LaHgGa2Al4 [P4/mmm] by r²SCAN (remark: without LO-TO splitting) -> highest phonon wavenumber at q = 0 (without LO–TO splitting) 314 cm^-1
V4GaS8 [F-43m] by r²SCAN -> length of lattice vector a 9.635 Å, calculated density 3.935 g/cm^3, mean NN distance 2.269 Å, distance from gallium to the closest atom in its first coordination shell 2.274 Å, maximum distance from Ga to its first-shell neighbors 2.274 Å; vs experimental value: a = 9.661 Å (300 K, X-ray powder diffraction)
Mo$_4$Co$_2$NiRu [Pmm2] by r²SCAN -> D(E) averaged from about 0.4 eV below to about 0.4 eV above E$_F$ 0.971 states/eV per atom
BaHTeI [P6$_3$mc] by r²SCAN -> m$_e$* 0.71 mₑ
HfZr2O6 [P-3m1] by GGA-PBEsol -> ΔH$_f$ -3.51 eV/atom
Au$_5$Cu$_3$ [I4mm], P = 8 GPa by GGA-PBEsol -> calculated E$_{gap}$ 0.00 eV
Ni$_2$CuIn$_2$ [P$\bar{3}$m1], +3% (0001) biaxial strain by GGA-PBEsol -> calculated E$_{gap}$ 0.00 eV
Cu$_3$SbTe$_4$ [Fmm2], I$\bar{4}$-type ordering by PET-OMat-S (machine-learned potential) -> ΔE relative to the I$\bar{4}$2m configuration 0.000 meV atom⁻¹
Ti$_3$WCo$_2$Ge$_3$ [Amm2] by GGA-PBEsol -> atomic volume 14.0 A^3/atom
TiNbZn$_4$ [F$\bar{4}$3m], -1.5% (001) biaxial strain by GGA-PBEsol -> atomic volume 14.2 A^3/atom
cubic PbHfO3 [Pm-3m] by GGA-PBEsol (remark: doubtful) -> harmonic mean of the directional hole effective masses 0.465 mₑ
Sb$_4$Al$_3$PAs$_6$ [R3m] by SevenNet-0 (machine-learned potential) (remark: doubtful: it relaxed to a cell whose proportions differ from the given one's by over 8%; without LO-TO splitting) -> highest phonon wavenumber at q = 0 (without LO–TO splitting) 400 cm^-1
TiMoS$_2$Te$_2$ [P$\bar{6}$m2] by RPA@r2SCAN -> ΔH$_f$ -0.69 eV/atom
Mg$_7$S$_2$Se$_2$Te$_3$ [R3m] by HSE -> calculated min. direct gap 2.339 eV
GdI$_3$O$_9$ [P2$_1$/c] by GGA-PBEsol -> Gd-site bond length averaged over the 9 nearest neighbours 2.460 Å
PbZnTe2 [R3m], +2% biaxial strain in the (0001) plane by GW (G₀W₀@r2SCAN) -> calculated E$_{gap}$ 1.20 eV
AuGa$_3$As$_2$Se$_2$ [P$\bar{4}$m2] by HSE -> m$_e$* 0.04 mₑ
K$_6$Fe$_2$O$_5$ [Cm] by SOGGA -> calculated min. direct gap 1.385 eV
HfTiS$_4$ [P$\bar{3}$m1] by TASK -> m$_e$* 1.12 mₑ
Mn$_4$Fe$_2$PtNi$_3$ [P4mm] by r²SCAN (remark: doubtful: it relaxed to a cell whose proportions differ from the given one's by over 8%) -> D(E) averaged from about 0.2 eV below to about 0.2 eV above E$_F$ 0.619 states/eV per atom, spin polarization near the Fermi level -55.12 %, highest spin magnetic moment among all atomic sites 3.721 Bohr magnetons
SnPtS$_4$ [P2/m] by PET-MAD-S 1.6 (machine-learned potential) (remark: doubtful: it includes the strain energy of another functional's geometry) -> ΔH$_f$ -0.50 eV/atom
chalcopyrite AgAlTe$_2$, +3% (100) biaxial strain, out-of-plane dimension fixed by HSE -> calculated E$_{gap}$ 1.85 eV; vs experimental value: unstrained AgAlTe2 (chalcopyrite, I-42d): band gap = 2.35 eV
HfS2O6 [P-3m1] by rev-vdW-DF2 -> ΔH$_f$ -2.09 eV/atom
PbZn$_7$S$_7$Se [P3m1] by PET-MAD-S 1.6 (machine-learned potential) -> atomic volume 21.3 A^3/atom